Calculated properties

[rev-vdW-DF2] HfO3 in Cmcm: volume = 11.7 Å^3/atom
[GGA-PBEsol] Cd2CuGaS4 in I-42m, under uniaxial strain of -1% in the [001] direction: direction-averaged hole mass m_h (harmonic mean) = 0.392 m_0, elastic strain energy = 0.310 meV/atom, uniaxial stress (tension positive) = -0.427 GPa
[r²SCAN] Ge3Pb in P-4m2, -1% (110) biaxial strain: volume = 26.8 Å^3/atom
[GGA-PBEsol] Y3TlC in Pm-3m, on the lattice of Sc3TlC: ν_VRH = 0.264, aggregate compressional wave velocity V_P = 6.017 km/s, polycrystalline transverse sound velocity = 3.407 km/s, Debye temperature derived from elastic moduli = 429.0 K
[DFT-LDA] Ba2HgNPt in P4/mmm: wavenumber of the lowest-lying optical phonon at the Brillouin zone centre (negative if imaginary) = 28.58 1/cm
[HSE] O6Pd2Zr in P-31m: single-crystal elastic constant C33 = 255.7 GPa, single-crystal elastic constant C44 = 138.2 GPa, ν_VRH = 0.306, aggregate compressional wave velocity V_P = 7.399 km/s, polycrystalline transverse sound velocity = 3.910 km/s, Debye temperature derived from elastic moduli = 582.3 K
[CAM-B3LYP] Ba2BiO6Ta in C2/m, +3% (010) biaxial strain: theoretical bandgap = 6.35 eV [lab value: Ba2BiO6Ta (R-3): band gap 3.2 eV (film, 40 nm, optical absorption)]
[r²SCAN] Ta2As2P in Cm: density ρ = 9.825 g/cc, mean distance to the closest neighbouring atom = 2.462 Å, unit-cell parameter a = 18.57 Å, b lattice parameter = 3.462 Å, c-axis length = 6.027 Å, ∠(a, c) of the conventional cell = 108.8 deg